First-principles data

Al2CuO4 in Fd-3m, no. 227 (+1% uniaxial deformation along [111]) was studied in DFT (PBEsol), where its lattice constant a equals 8.094 Å, its density equals 4.548 g/cm³, its mean distance to the nearest neighbour equals 1.918 Å, its shortest distance from O to its first shell of neighbours equals 1.907 Å, its longest distance from O to its first shell of neighbours equals 1.958 Å and its mean transverse strain equals -0.321 %. In the lab, unstrained Al2CuO4 (H1_1 (spinel type), Fd-3m) shows a = 8.09 Å (diffraction). In the lab, unstrained Al2CuO4 (spinel, Fd-3m) shows a density of 4.55 g/cm³ (X-ray density). Within r2SCAN meta-GGA, Ga3MoZr4 in I4/mcm, no. 140 is found to have a lattice constant a of 10.67 Å, a lattice constant c of 5.271 Å, a density of 7.421 g/cm³, a mean distance to the nearest neighbour of 2.751 Å, a shortest distance from Ga to its first shell of neighbours of 2.636 Å and a longest distance from Ga to its first shell of neighbours of 3.049 Å. PdAgF4 in C2/m was studied in DFT (PBEsol), where its lattice constant a equals 7.140 Å, its lattice constant b equals 7.103 Å, its lattice constant c equals 3.418 Å, its density equals 5.562 g/cm³, its mean distance to the nearest neighbour equals 2.051 Å and its β of the conventional cell equals 91.20 °. Within DFT (PBEsol), ilmenite-type O3SiZn is found to have a lattice constant a of 4.765 Å, a lattice constant c of 13.78 Å, a density of 5.201 g/cm³ and a mean distance to the nearest neighbour of 1.819 Å. As measured, it has a = 4.746, c = 13.757 Å (ilmenite) and a density of 5.253 g/cm³ (ilmenite, X-ray density, powder X-ray diffraction). Within r2SCAN meta-GGA, Ge4La3Rh4 in Immm, no. 71 (biaxial ε_∥ = -1.5%, (001) plane) is found to have a lattice constant a of 4.130 Å, a lattice constant b of 4.181 Å, a lattice constant c of 25.73 Å, a density of 8.363 g/cm³, a mean distance to the nearest neighbour of 2.655 Å and a shortest distance from Ge to its first shell of neighbours of 2.448 Å. When Ge4La3Rh4 (Immm) is measured, a = 4.175, b = 4.241, c = 25.234 Å (X-ray diffraction, on the paper's own axes). When unstrained Ge4La3Rh4 (U3Ni4Si4 type, Immm) is measured, the density is 8.32 g/cm³. Within HSE06 hybrid DFT, Mg2O4Si in P-3m1, no. 164 (biaxial ε_∥ = -1.6%, (0001) plane) is found to have a lattice constant a of 5.846 Å, a lattice constant c of 4.803 Å, a density of 3.287 g/cm³, a mean distance to the nearest neighbour of 1.759 Å, a shortest distance from Si to its first shell of neighbours of 1.613 Å and a longest distance from Si to its first shell of neighbours of 1.650 Å. In the lab, unstrained Mg2O4Si (olivine, Pnma) shows a density of 3.21 g/cm³. Within r²SCAN+D3(BJ), TlGaSTe in P3m1 (+2% biaxial strain in the (0001) plane) is found to have a lattice constant a of 4.080 Å, a lattice constant c of 16.41 Å, a density of 6.090 g/cm³, a mean distance to the nearest neighbour of 2.620 Å, a shortest distance from Tl to its first shell of neighbours of 2.609 Å and a longest distance from Tl to its first shell of neighbours of 2.849 Å. Within HSE06 hybrid DFT, BaS4Se2Ta2 in Cm, no. 8 (P = 1 GPa) is found to have a lattice constant a of 11.75 Å, a lattice constant b of 4.698 Å, a lattice constant c of 9.449 Å, a density of 5.316 g/cm³, a mean distance to the nearest neighbour of 2.416 Å and a shortest distance from Ta to its first shell of neighbours of 2.244 Å.